Relaxed structures from a DFT study of Co on Ge's site in Ge (Fd-3m)

They can include metastable forms and reference structures, such as a clean host or a free molecule. Learned potentials proposed many of the starting structures, and made any amorphous part.

A periodic cell (CoGe53, net moment 1 μB), relaxed in r2SCAN with forces of up to 0.11 eV/Å left:
54
Lattice="8.5147 -8.5147 0 8.5147 0 8.5147 0 -8.5147 8.5147" pbc="T T T"
Ge 7.839 -6.437 2.043
Ge 2.074 -0.664 2.044
Ge 4.965 -3.542 2.151
Ge 9.223 -10.626 3.51
Ge 6.392 -7.795 3.513
Ge 3.538 -4.962 3.551
Ge 7.806 -9.215 4.944
Ge 10.636 -6.386 4.948
Ge 4.958 -6.385 4.965
Ge 2.121 -3.547 4.972
Ge 7.802 -3.537 4.97
Ge 4.966 -0.705 4.973
Ge 9.251 -13.504 6.421
Ge 6.391 -10.635 6.366
Ge 12.063 -10.645 6.38
Ge 3.522 -7.767 6.416
Ge 9.222 -7.802 6.381
Ge 6.38 -4.961 6.371
Ge 7.816 -12.051 7.788
Ge 4.972 -9.21 7.783
Ge 10.645 -9.223 7.794
Ge 7.798 -6.378 7.79
Ge 13.469 -6.389 7.79
Ge 10.637 -3.556 7.789
Ge 4.968 -3.547 7.798
Ge 2.052 -6.466 7.961
Ge 7.87 -0.631 7.97
Ge 6.382 -13.473 9.181
Ge 12.059 -13.479 9.187
Ge 3.55 -10.64 9.18
Ge 9.224 -10.633 9.224
Ge 14.894 -10.642 9.197
Ge 6.388 -7.8 9.222
Ge 12.055 -7.8 9.226
Ge 9.22 -4.968 9.221
Co 9.22 -16.317 9.272
Ge 10.654 -12.054 10.624
Ge 7.81 -9.213 10.642
Ge 13.474 -9.228 10.631
Ge 4.969 -6.37 10.626
Ge 10.636 -6.384 10.643
Ge 7.794 -3.548 10.629
Ge 12.047 -16.314 12.021
Ge 9.228 -13.493 12.017
Ge 14.904 -13.48 12.066
Ge 6.39 -10.63 12.064
Ge 12.057 -10.636 12.065
Ge 9.226 -7.801 12.077
Ge 13.482 -12.056 13.471
Ge 10.646 -9.215 13.503
Ge 7.811 -6.38 13.5
Ge 14.927 -16.33 14.931
Ge 12.061 -13.481 14.876
Ge 9.211 -10.611 14.935
